Q: What does hybrid DFT (HSE06) give for LaSr4 (space group R-3m)?
A: The frequency of the lowest Γ-point optical mode (negative values denote imaginary frequencies) is 62.55 1/cm.

Task: estimate the rVV10 result for Sb4Se3 (space group Pnma).
Answer: bulk modulus 15 GPa

Task: estimate the DFT (r2SCAN) result for Ta2Co (space group I4/mcm, no. 140).
Answer: E_form -0.2 eV/atom

Task: estimate the hybrid DFT (HSE06) result for Ni2PdSn (space group Cmcm) (remark: doubtful: it includes the strain energy of another functional's geometry).
Answer: E_form -0.3 eV/atom

Task: estimate the HISS result for MgZnHg4Se4Te2 (space group Cm, no. 8).
Answer: calculated energy gap 1.0 eV

Task: estimate the SevenNet-l3i5 (machine-learned potential) result for Li2SiSe2S (space group Cc, no. 9).
Answer: bulk modulus 28 GPa

Task: estimate the DD-r²SCANH result for BaSrAuSb (space group F-43m, no. 216).
Answer: calculated energy gap 1.0 eV

Task: estimate the WC result for VRuAgZn (space group F-43m).
Answer: total magnetic moment per atom 0.3 Bohr magnetons per atom

Q: What does DFT (r2SCAN) give for TaTi3CN (space group Imm2)?
A: The DOS within ~0.2 eV of EF is 0.414 states/eV per atom, the directionally averaged bare plasma frequency is 3.007 eV and the directionally averaged resistivity–mean free path product is 18.77 10⁻¹⁶ Ω m².

Q: What does optB86b-vdW give for HfPt (space group P21/m, no. 11) (remark: doubtful: it includes the strain energy of another functional's geometry)?
A: The E_form is -1.2 eV/atom.
Experimentally, HfPt (Cmcm) has a formation enthalpy of -226 kJ/mol, or -1.171 eV/atom (experimental value quoted from Gachon et al.).

Task: estimate the DFT-PBEsol result for BaCrNiAs2 (space group I-4m2, no. 119).
Answer: c13 53.35 GPa, c33 97.19 GPa, c44 45.53 GPa, largest local spin magnetic moment μ_spin 2.059 Bohr magnetons, ν_VRH 0.258 and vL (polycrystal) 4.404 km/s

Q: What does rMS-RPBEl give for Au10SnGe (space group P-1, no. 2) (remark: doubtful: it includes the strain energy of another functional's geometry)?
A: The energy of mixing ΔE_mix (reference states: Au5Ge and Au5Sn, both in space group C2/m) is -0.380 meV atom⁻¹.